| Crystal | Symmetry | Case | Theory | Remark | Result | observed |
|---|---|---|---|---|---|---|
| WP (tungsten phosphide) | P-6m2, #187 | - | r²SCAN | - | resistivity ρ at 300 K 10.3 micro-ohm cm | WP (orthorhombic MnP-type (B31), Pnma): resistivity 40 μΩ cm (single crystal, 295 K, four-probe resistivity) |
| InAl2Sb2As | I-4m2, #119 | - | rSCAN | doubtful: it includes the strain energy of another functional's geometry | heat of formation -0.34 eV/atom | - |
| AgCu2Al | P-6m2, #187 | - | r²SCAN+D3(BJ)-ATM | - | V/N 15.8 A^3/atom | - |
| SiGe | Pmma, #51 | -1% biaxial strain in the (001) plane | Tersoff (force field) | - | V/N 21.0 A^3/atom | - |
| cubic barium fluoride | - | +1.5% uniaxial strain along [110] | PBE | doubtful | directionally averaged hole effective mass (harmonic mean) 4.211 m₀ | - |
| CaZn2As2 | P-3m1, #164 | at 6 GPa | PBEsol | - | ΔV/V0 -7.575 % | - |
| BaCa3S4 | Pm-3m, #221 | - | AM05 | - | heat of formation -2.11 eV/atom | - |
| zinc blende silicon carbide | - | -3.6% biaxial strain in the (001) plane | GW (G0W0 from PBE) | - | calculated Eg 1.85 eV | unstrained SiC (3C, F-43m): band gap 2.36 eV (300 K) |
| antifluorite lithium telluride | - | at 3 GPa | PW91 | - | calculated Eg 2.35 eV | - |
| Hf2Ge | I4/mcm, #140 | -2.4% biaxial strain in the (001) plane | BLYP | doubtful: the k-mesh, or the interpolation on it, may be too coarse | electronic density of states near the Fermi level (within about 0.2 eV) 0.502 states/eV per atom | - |
| HfZn3 | Fm-3m, #225 | - | LDA | - | V/N 14.3 A^3/atom | - |
| ScGa2InN4 | Cmmm | - | MACE-MPA-0 (machine-learned potential) | - | heat of formation -0.36 eV/atom | - |